With rVV10, we obtain for C12H12CrO6 in R3, no. 146 (at 0.5 GPa) a volume per atom of 9 Å³ per atom. In the lab, C12H12CrO6 (R3) at ambient pressure shows a volume of 10.30 Å³/atom (293 K, diffraction).